Calculated properties

Compound, Space group, Case, measured, Method, Computed E_g^dir [eV]
beta-bismuth(I) iodide, "C2/m, #12", +3% axial strain along [100] at fixed cross-section, "BiI (C2/m): band gap 0.12 eV (at 316 K, by angle-resolved photoemission, on a single crystal)", HSE06@PBE, 1.029
alpha-quartz SiO2, P3121, -, "SiO2 (P42/mnm): optical gap 8.75 eV (single crystal, 290 K, optical absorption threshold)", DFT (PBE), 6.141
boron nitride, "P-6m2, #187", [1-100]–[0001] shear strain: +1.5%, "BN (hexagonal (h-BN), P63/mmc): smallest direct gap 6.4 eV (film, 300 K, photocurrent spectroscopy)", GW (G0W0 from PBEsol), 6.109
tricalcium diphosphide, "P-3m1, #164", under uniaxial strain of -2% in the [11-20] direction, -, GW (G0W0 from PBE), 2.742
AgNO2, Imm2, -, -, PBE0, 4.028
ordered Sn0.5Si0.5O2, "C2, #5", 2 GPa, -, PBE+D3(BJ), 3.143
Sc2GaIn3N6, "Cm, #8", ε_biax = -2% in the (100) plane, -, DFT (PBE), 1.440
rubidium aluminate, "Fd-3m, #227", -, -, RPBE, 3.451
InSc4N5, R-3m, -, -, hybrid DFT (HSE06), 2.586
K2AgSbBr6, "Fm-3m, #225", 4 GPa, -, DFT-LDA, 1.781
ordered Ge0.75Si0.25, "P63mc, #186", -, -, DFT (PBEsol), 0.197
NaAuBr2, "R-3m, #166", 2 GPa, -, GW (G0W0 from PBE), 2.258
defect chalcopyrite CdGa2Se4, I-4, -, smallest direct gap 2.43 eV (optical absorption), hybrid DFT (HSE06), 2.416
TiSi4C5, "R3m, #160", 4 GPa, -, r²SCANh, 2.384
LiSnNO, "Pca21, #29", -, -, HSE06@PBE, 2.825
HfZrTiO6, "Imm2, #44", -, -, hybrid DFT (HSE06), 3.249